We ran PBEsol on C15 Mg2La [Fd-3m] and found that its volume is 27.3 Å³ per atom. In experiments on it, the volume is 28.49 Å³/atom (295 K, diffraction). We ran r²SCAN+SOC on Cu3TiS4 [P-43m] and found that its volume is 20.1 Å³ per atom. When VSe2 [P42/mnm] is calculated with N12, the volume is 19.2 Å³ per atom. When Hg2STe [P-4m2] is calculated with LDA, the volume is 29.1 Å³ per atom. We ran PET-OMAD-S (machine-learned potential) on Sn4BN3 [Pm-3m] and found that its volume is 13.7 Å³ per atom. When ScHf2N [P63/mmc] (uniaxial strain ε = -1.2% along [11-20]) is calculated with PBEsol, the volume is 17.1 Å³ per atom. When W3Mo5 [P4mm] is calculated with PET-MAD-S 1.6 (machine-learned potential), the volume is 15.9 Å³ per atom. When HfMn2Cu2Zn [Imm2] is calculated with vdW-DF2, the volume is 14.5 Å³ per atom. When Ga3AlN3As [P3m1] is calculated with PBEsol, the volume is 13.5 Å³ per atom. When NbAgKRbO4 [I-4] is calculated with SCAN+rVV10, the volume is 19.7 Å³ per atom. We ran LAK on SnTi2N [R-3m] and found that its volume is 15.2 Å³ per atom. When ZnNi2AuN [P4/mmm] is calculated with r2SCAN, the volume is 11.7 Å³ per atom. When SnInAg [Ima2] is calculated with HSE06, the volume is 23.1 Å³ per atom. We ran HSE06 on CuKF2 [I-42d] and found that its volume is 16.4 Å³ per atom. We ran PBEsol on Bi2Mg2Sr [I4/mmm] ((001)-plane biaxial strain: -1%) and found that its volume is 29.9 Å³ per atom. We ran r2SCAN on Sn5C3 [I-42m] and found that its volume is 20.0 Å³ per atom. When NaCl-type InAs is calculated with PET-OMAD-S (machine-learned potential), the volume is 22.6 Å³ per atom. When InAs (F-43m) is measured, the volume is 27.79 Å³/atom (diffraction). We ran HSE06 on AlGa5P2As4 [R3] (uniaxial strain ε = +2.4% along [1-100]) and found that its volume is 22.4 Å³ per atom. We ran PET-MAD-S 1.6 (machine-learned potential) on W4VTa3 [Cmmm] and found that its volume is 16.3 Å³ per atom. When CuScO2 [C2/m] is calculated with rigid-ion Morse (force field), the volume is 12.7 Å³ per atom. In experiments on CuScO2 (P63/mmc), the volume is 12.74 Å³/atom (290 K, diffraction). We ran SCAN+rVV10 on CoZn3N [P4/mmm] (uniaxial strain ε = -2% along [001]) and found that its volume is 12.2 Å³ per atom. When ZnHfO3 [R-3] is calculated with r²SCAN+D3(BJ), the volume is 11.4 Å³ per atom. When orthorhombic tridymite (SiO2) [C2221] is calculated with PET-OMat-S (machine-learned potential), the volume is 15.6 Å³ per atom. In the lab, SiO2 (C2221) shows a volume of 15.08 Å³/atom (diffraction). We ran r2SCAN on CaHf2Pt2 [I4/mmm] and found that its volume is 22.6 Å³ per atom. We ran MACE-MPA-0 (machine-learned potential) on Al5PtCu4 [P4/mmm] and found that its volume is 13.6 Å³ per atom. When CoW2Ta3 [P4/mmm] is calculated with PBEsol, the volume is 15.7 Å³ per atom. We ran LDA on Cd3MgSeTe3 [P3m1] (uniaxial strain ε = +1.5% along [11-20]) and found that its volume is 31.2 Å³ per atom. When SnPbS2 [R-3m] ((0001)-plane biaxial strain: +1.5%) is calculated with PBEsol, the volume is 25.0 Å³ per atom. When CdFrICl2 [P4/mmm] is calculated with LDA+SOC, the volume is 31.2 Å³ per atom. When VZn3 [Pm-3m] is calculated with PBEsol, the volume is 13.3 Å³ per atom. In experiments on it, the volume is 14.24 Å³/atom (diffraction). We ran rigid-ion Morse (force field) on Zn2GeO4 [Imma] and found that its volume is 10.2 Å³ per atom. In experiments on Zn2GeO4 (R-3), the volume is 13.41 Å³/atom (diffraction). We ran MACE-MPA-0 (machine-learned potential) on CuIrW2 [I4/mmm] and found that its volume is 14.6 Å³ per atom.